Computed values

HSE06 predicts that SiH (P-3m1) has a theoretical bandgap of 2.7 eV.

r2SCAN+rVV10 gives SnGe7Te8 (Fm-3m) a theoretical bandgap of 0.0 eV.

DD-RSH-CAM with spin-orbit coupling predicts that Li6ZnO4 (P4_2/nmc) has a theoretical bandgap of 7.7 eV.

r2SCAN+rVV10 gives LaBiF6 (Amm2) a theoretical bandgap of 5.6 eV.

HSE06 gives cubic perovskite caesium calcium chloride (Pm-3m) a theoretical bandgap of 6.8 eV.

HSE06 predicts that Na3BN2 (P2_1/c) has a theoretical bandgap of 2.9 eV.

HSE06 predicts that AcBiSe (P4/nmm) has a theoretical bandgap of 0.0 eV.

G0W0 with spin-orbit coupling gives Ba2HgTeO6 (C2/m) a theoretical bandgap of 2.4 eV.

DD-RSH-CAM with spin-orbit coupling gives SrCd2As2 (P-3m1) a theoretical bandgap of 0.9 eV.

HSE06 predicts that ordered Hg0.25Zn0.75Se (Pmn2_1) has a theoretical bandgap of 1.6 eV.

HSE06 predicts that In2Ge2O7 (Fd-3m) has a theoretical bandgap of 3.1 eV. Measurements on In2Ge2O7 (C2/m) find a band gap of 4.43 eV.

r2SCAN predicts that orthorhombic calcium metastannate has a theoretical bandgap of 3.2 eV. Experiment gives it a band gap of 4.4 eV (powder, diffuse reflectance).

HSE06 gives BaTi(PO4)2 (C2/m) a theoretical bandgap of 4.5 eV. Experiment gives BaTi(PO4)2 (phase not stated) a band gap of 3.8 eV (298 K).

HSE06 predicts that RbLiBr2 (Cmcm) has a theoretical bandgap of 5.6 eV.

HSE06 gives KSnSb (P63mc) a theoretical bandgap of 0.7 eV. Experiment gives KSnSb (P63mc) a band gap of 0.54 eV (powder, diffuse reflectance).

HSE06 gives strontium dioxide (Immm) a theoretical bandgap of 4.2 eV.

HSE06 predicts that zinc carbodiimide (I-42d) has a theoretical bandgap of 4.8 eV. In experiments on ZnCN2 (I-42d), the band gap is 4.32 eV (indirect gap).

evGW0 gives Hf3SnO8 (P2) a theoretical bandgap of 6.3 eV.

r2SCAN predicts that pyrochlore lanthanum dititanate (Fd-3m) has a theoretical bandgap of 3.3 eV. Experimentally, La2Ti2O7 (monoclinic perovskite, P21) has a band gap of 3.8 eV.

HSE06 predicts that RbNaZrS3 (C2/c) has a theoretical bandgap of 2.9 eV.

PBEsol predicts that Fe3Al2Ge4 (Cmcm) has a theoretical bandgap of 0.0 eV.

HSE06 gives Li4ZnN2 (R-3m) a theoretical bandgap of 2.1 eV.

r2SCAN predicts that Mg6TiO8 (Fm-3m) has a theoretical bandgap of 4.1 eV.

QSGW gives Ca3Zr2O7 (Cmcm) a theoretical bandgap of 7.1 eV.

r2SCAN+rVV10 predicts that LiCu2SbS4 (I-4) has a theoretical bandgap of 0.4 eV.

HSE06 gives La4Si2O7Se3 (I41/amd) a theoretical bandgap of 3.4 eV.

r2SCAN gives ScCo3GeC (P6/mmm) a theoretical bandgap of 0.0 eV.

HSE06 gives Cs5AgO2Te (P4/mmm) a theoretical bandgap of 2.2 eV.

r2SCAN predicts that Cd3MnTe4 (Pmm2) has a theoretical bandgap of 1.6 eV.

r2SCAN gives Th2PtP2 (P6_3/mmc) a theoretical bandgap of 0.0 eV.

DD-r2SCANH with spin-orbit coupling predicts that CuAlSnSe4 (I-4) has a theoretical bandgap of 1.6 eV. Experimentally, CuAlSnSe4 (tetragonal) has a band gap of 1.9 eV.

HSE06 predicts that tetrasulphur dinitride (P4_2nm) has a theoretical bandgap of 2.3 eV.